Computed values

We ran MS2 on zinc-blende beryllium monoxide (ε_biax = -1% in the (110) plane) and found that its V/N is 6.7 Å^3/atom. Measurements on unstrained BeO (P63mc) find a volume of 6.90 Å³/atom (diffraction).
When Ga4BP5 [R3m] is calculated with MS1, the direction-averaged hole mass m_h (harmonic mean) is 0.252 mₑ.
When rock-salt hafnium(IV) carbide [Fm-3m, cubic] (ε_biax = +1% in the (111) plane) is calculated with SG4 (remark: without LO-TO splitting), the highest-frequency Γ mode without LO–TO splitting is 448 cm-1.
When TaSi3Ge4 [Pm, monoclinic] is calculated with DFT (r2SCAN), the lowest zone-centre optic mode frequency (negative when imaginary) is 24.22 cm-1.